DFT results

CuPdSe in C2/m / r²SCAN / volume: 16 Å³ per atom
CuTa2Se5 in Cmcm / r2SCAN+rVV10 / volume: 23 Å³ per atom
Ca2AuSb in P4/mmm / r2SCAN+rVV10 / volume: 26 Å³ per atom
RbCeAuTe3 in Cmcm / r2SCAN+rVV10 / volume: 34 Å³ per atom
Na3TbEr2S6 in C2/m / r²SCAN / volume: 22 Å³ per atom
Mg3Pt2Cu in Cmmm / r²SCAN / volume: 15 Å³ per atom
BaSrSb4 in Pm / r2SCAN+rVV10 / volume: 34 Å³ per atom
HfNi3 in R-3m / r²SCAN / volume: 13 Å³ per atom
RbHoS2 in R-3m / r2SCAN+rVV10 / volume: 27 Å³ per atom [observed: volume 26.87 Å³/atom (293 K, diffraction)]
ErCoH6 in R-3m / r²SCAN / volume: 7 Å³ per atom
C10H22Cl4Cu2N2 in P21/c / r2SCAN+rVV10 / volume: 9 Å³ per atom
La2HfN2Se2 in I4/mmm / r²SCAN / volume: 20 Å³ per atom
Ni5IrSe12 in C2/m / r2SCAN+rVV10 / volume: 19 Å³ per atom
MnHfSb2O8 in Cmmm / r2SCAN+U / volume: 12 Å³ per atom
Cr2PdPt5 in Pbam / r²SCAN / volume: 15 Å³ per atom
CsInPu2Cl8 in P2/m / r2SCAN+rVV10 / volume: 34 Å³ per atom
CaYNi10 in Pmmm / r²SCAN / volume: 13 Å³ per atom
CaHf4Se8 in R-3m / r2SCAN+rVV10 / volume: 25 Å³ per atom
Na2SrInF8 in Pmmm / r²SCAN / volume: 14 Å³ per atom
K2MnZr3S8 in R3m / r2SCAN+rVV10 / volume: 27 Å³ per atom
LaCo2Ga2B in P4/mmm / r²SCAN / volume: 15 Å³ per atom
C10H16O3 in P21 / r2SCAN+rVV10 / volume: 8 Å³ per atom
Ac2MgGeO6 in P4/mmm / r²SCAN / volume: 12 Å³ per atom
TiCoPtCu in Pmmm / r²SCAN / volume: 13 Å³ per atom